crystal & symmetry & case & observed & theory & remark & result \\
\hline
tetragonal ZrSnSe$_{2}$S$_{2}$ & P-4 & P = 3 GPa & - & r²SCAN & - & lattice parameter a 5.459 Å; lattice parameter c 10.85 Å; density 4.439 g/cc; average distance from each atom to its closest neighbor 2.453 Å; min. Se–1NN distance 2.527 Å; longest Se–neighbour distance in the first coordination sphere 2.528 Å \\
1T-titanium(IV) selenide & - & - & a = 3.535 Å (CdI2 type), density 5.26 g/cm³ (hexagonal) & r2SCAN+D3(BJ) & - & lattice parameter a 3.537 Å; lattice parameter c 6.028 Å; density 5.232 g/cc; average distance from each atom to its closest neighbor 2.546 Å; min. Se–1NN distance 2.546 Å; longest Se–neighbour distance in the first coordination sphere 2.546 Å \\
monoclinic C$_{2}$As$_{2}$F$_{12}$N$_{2}$Te$_{4}$ & P2$_{1}$/c & P = 0.5 GPa & - & HSE06+D3 & - & lattice parameter a 6.650 Å; lattice constant b 10.38 Å; lattice parameter c 12.96 Å; density 3.833 g/cc; average distance from each atom to its closest neighbor 1.799 Å; min. N–1NN distance 1.153 Å \\
rhombohedral CoAgCu$_{5}$ & R3m & - & - & GGA-PBEsol & - & lattice parameter a 2.583 Å; lattice parameter c 43.87 Å; density 9.520 g/cc; average distance from each atom to its closest neighbor 2.512 Å \\
monoclinic NbSn$_{2}$Se$_{2}$S$_{4}$ & C2/m & biaxial ε$_{∥}$ = +1.5%, (001) plane & - & r2SCAN+D3(BJ) & - & lattice parameter a 13.82 Å; lattice constant b 3.651 Å; lattice parameter c 8.802 Å; density 4.748 g/cc; average distance from each atom to its closest neighbor 2.549 Å; min. S–1NN distance 2.518 Å \\
orthorhombic TaNb$_{2}$Si$_{6}$ & C222 & - & - & r²SCAN & - & lattice parameter a 4.789 Å; lattice constant b 8.296 Å; lattice parameter c 6.573 Å; density 6.808 g/cc; average distance from each atom to its closest neighbor 2.572 Å \\
Ga2Al4AsSb5 & P3m1 & - & - & r²SCAN & - & lattice parameter a 4.306 Å; lattice parameter c 21.05 Å; density 4.573 g/cc; average distance from each atom to its closest neighbor 2.613 Å \\
monoclinic Mn$_{6}$S$_{4}$SeTe & Cm & - & - & HSE06 & not the ground state & lattice parameter a 21.47 Å; lattice constant b 4.135 Å; lattice parameter c 7.152 Å; density 3.683 g/cc; average distance from each atom to its closest neighbor 2.490 Å; conventional unit cell angle β 109.3 degrees \\
trigonal Mo$_{3}$S$_{2}$Te$_{4}$ & P3m1 & P = 4.5 GPa & - & r2SCAN+D3(BJ) & - & lattice parameter a 3.343 Å; lattice parameter c 19.94 Å; density 7.421 g/cc; average distance from each atom to its closest neighbor 2.598 Å \\
monoclinic Lu$_{3}$ScGe$_{4}$ & Cm & biaxial ε$_{∥}$ = +2%, (010) plane & - & r²SCAN & - & lattice parameter a 8.403 Å; lattice constant b 7.604 Å; lattice parameter c 5.684 Å; density 8.466 g/cc; average distance from each atom to its closest neighbor 2.768 Å; min. Ge–1NN distance 2.654 Å \\
monoclinic IrSnTe$_{4}$ & C2/m & - & - & r²SCAN & - & lattice parameter a 13.39 Å; lattice constant b 4.094 Å; lattice parameter c 7.236 Å; density 7.938 g/cc; average distance from each atom to its closest neighbor 2.721 Å \\
monoclinic C$_{18}$H$_{14}$N$_{2}$S$_{4}$ & P2$_{1}$/c & biaxial ε$_{∥}$ = -1%, (100) plane & C18H14N2S4 (P21/c): a = 8.506, b = 13.054, c = 7.966 Å (295 K, X-ray diffraction, on the paper's own axes) & r2SCAN+D3(BJ) & - & lattice parameter a 8.481 Å; lattice constant b 12.68 Å; lattice parameter c 7.850 Å; density 1.561 g/cc; average distance from each atom to its closest neighbor 1.249 Å; min. S–1NN distance 1.719 Å \\
tetragonal Ru$_{2}$Ir$_{9}$Co & P4/mmm & P = 4.5 GPa & - & r²SCAN & - & lattice parameter a 3.807 Å; lattice parameter c 11.40 Å; density 20.00 g/cc; average distance from each atom to its closest neighbor 2.677 Å; min. Co–1NN distance 2.676 Å; longest Co–neighbour distance in the first coordination sphere 2.692 Å \\
RbIBr2 & R-3m & +1.2% uniaxial strain along [0001] & unstrained RbIBr2 (orthorhombic, Pnma): density 3.84 g/cm³ & HSE06 & - & lattice parameter a 5.585 Å; lattice parameter c 24.72 Å; density 2.777 g/cc; average distance from each atom to its closest neighbor 2.910 Å; min. I–1NN distance 2.707 Å; longest I–neighbour distance in the first coordination sphere 2.707 Å \\
tetragonal NiCu$_{3}$Al & I4mm & - & - & r²SCAN & - & lattice parameter a 2.944 Å; lattice parameter c 13.53 Å; density 7.827 g/cc; average distance from each atom to its closest neighbor 2.468 Å; min. Cu–1NN distance 2.456 Å; longest Cu–neighbour distance in the first coordination sphere 2.944 Å \\
Sn2PtS3Se3 & P3m1 & +0.8% biaxial strain in the (0001) plane & - & HSE06+D3 & - & lattice parameter a 3.716 Å; lattice parameter c 17.58 Å; density 6.047 g/cc; average distance from each atom to its closest neighbor 2.556 Å; min. Se–1NN distance 2.486 Å; longest Se–neighbour distance in the first coordination sphere 2.671 Å \\
orthorhombic Ag$_{3}$Zn$_{6}$Ga$_{2}$BO$_{12}$ & I222 & biaxial ε$_{∥}$ = +2.25%, (010) plane & - & r²SCAN & - & lattice parameter a 4.930 Å; lattice constant b 7.914 Å; lattice parameter c 14.67 Å; density 6.138 g/cc; average distance from each atom to its closest neighbor 1.872 Å; min. Zn–1NN distance 1.989 Å \\
rhombohedral MnPd$_{7}$ & R-3m & - & - & GGA-PBEsol & - & lattice parameter a 5.476 Å; lattice parameter c 13.36 Å; density 11.49 g/cc; average distance from each atom to its closest neighbor 2.730 Å \\
Ni2AuZn & I4/mmm & -2.25% biaxial strain in the (001) plane & - & r²SCAN & - & lattice parameter a 3.751 Å; lattice parameter c 7.250 Å; density 12.37 g/cc; average distance from each atom to its closest neighbor 2.608 Å; min. Zn–1NN distance 2.608 Å; longest Zn–neighbour distance in the first coordination sphere 2.652 Å \\
tetragonal NaAgGaAlO$_{4}$ & I-4 & I-4 chemical order, 100% hetero-pairs & - & r²SCAN & - & lattice parameter a 5.025 Å; lattice parameter c 8.149 Å; density 4.706 g/cc; average distance from each atom to its closest neighbor 1.921 Å \\
rhombohedral C$_{2}$GeSi & R3m & P = 8 GPa & - & r2SCAN+rVV10 & - & lattice parameter a 2.850 Å; lattice parameter c 38.05 Å; density 4.642 g/cc; average distance from each atom to its closest neighbor 1.826 Å; min. C–1NN distance 1.531 Å; longest C–neighbour distance in the first coordination sphere 1.830 Å \\
In7PAs4Sb2 & R3m & +4.5% biaxial strain in the (10-10) plane & - & r²SCAN & - & lattice parameter a 4.341 Å; lattice parameter c 78.79 Å; density 5.155 g/cc; average distance from each atom to its closest neighbor 2.700 Å; min. In–1NN distance 2.636 Å; longest In–neighbour distance in the first coordination sphere 2.944 Å \\
cubic BaSrTaNbO$_{6}$ & F-43m & - & - & r²SCAN & - & lattice parameter a 8.136 Å; density 7.335 g/cc; average distance from each atom to its closest neighbor 2.192 Å \\
monoclinic ZrVS$_{3}$Se & Pm & uniaxial strain ∥ [010]: -0.75% & - & rVV10 & - & lattice parameter a 5.886 Å; lattice constant b 3.501 Å; lattice parameter c 6.152 Å; density 4.157 g/cc; average distance from each atom to its closest neighbor 2.468 Å; min. V–1NN distance 2.417 Å \\
monoclinic C$_{8}$H$_{8}$Br$_{4}$ & P2$_{1}$/c & P = 1 GPa & C8H8Br4 (P21/c): a = 6.603 Å (173 K, X-ray diffraction, on the paper's own axes) & r2SCAN+D3(BJ) & - & lattice parameter a 6.407 Å; lattice constant b 12.09 Å; lattice parameter c 7.947 Å; density 2.872 g/cc; average distance from each atom to its closest neighbor 1.299 Å; min. C–1NN distance 1.087 Å \\
BiSe2 & P-1 & at 4 GPa & - & rVV10 & - & lattice parameter a 4.031 Å; lattice constant b 5.671 Å; lattice parameter c 7.746 Å; density 7.479 g/cc; average distance from each atom to its closest neighbor 2.654 Å; min. Bi–1NN distance 2.755 Å \\
S & I4/mmm & at 2 GPa & S (α, Fddd) at ambient pressure: density 2.06 g/cm³ & r2SCAN+D3(BJ) & - & lattice parameter a 2.999 Å; lattice parameter c 9.186 Å; density 2.577 g/cc; average distance from each atom to its closest neighbor 1.875 Å; min. S–1NN distance 1.875 Å; longest S–neighbour distance in the first coordination sphere 1.875 Å \\
hexagonal SrLa$_{2}$Cu$_{3}$Ag$_{3}$ & P-62m & uniaxial strain ∥ [11-20]: -0.8% & - & r²SCAN & - & lattice parameter a 7.864 Å; lattice parameter c 3.936 Å; density 6.975 g/cc; average distance from each atom to its closest neighbor 2.802 Å; min. La–1NN distance 3.228 Å; longest La–neighbour distance in the first coordination sphere 3.288 Å \\
monoclinic C$_{5}$FeO$_{5}$ & C2/c & P = 1.5 GPa & C5FeO5 (C2/c): a = 11.71, b = 6.8, c = 9.28 Å (X-ray diffraction, on the paper's own axes) & r2SCAN+D3(BJ) & - & lattice parameter a 11.17 Å; lattice constant b 6.442 Å; lattice parameter c 8.770 Å; density 2.175 g/cc; average distance from each atom to its closest neighbor 1.200 Å; min. C–1NN distance 1.139 Å \\
orthorhombic titanium trisulphide & Cmcm & - & TiS3 (phase not stated): density 3.21 g/cm³ (powder, monoclinic) & r2SCAN+D3(BJ) & - & lattice parameter a 4.975 Å; lattice constant b 17.66 Å; lattice parameter c 3.400 Å; density 3.202 g/cc; average distance from each atom to its closest neighbor 2.239 Å \\
tetragonal BaAu$_{2}$AlSn & P4/nmm & P = 2 GPa & - & r²SCAN & - & lattice parameter a 4.746 Å; lattice parameter c 10.59 Å; density 9.428 g/cc; average distance from each atom to its closest neighbor 2.817 Å; min. Au–1NN distance 2.535 Å; longest Au–neighbour distance in the first coordination sphere 2.904 Å \\
rhombohedral In$_{3}$Ga$_{3}$PAs$_{5}$ & R3 & uniaxial strain ∥ [0001]: -0.5% & - & r²SCAN & - & lattice parameter a 7.149 Å; lattice parameter c 20.37 Å; density 5.299 g/cc; average distance from each atom to its closest neighbor 2.490 Å; min. P–1NN distance 2.439 Å; longest P–neighbour distance in the first coordination sphere 2.573 Å \\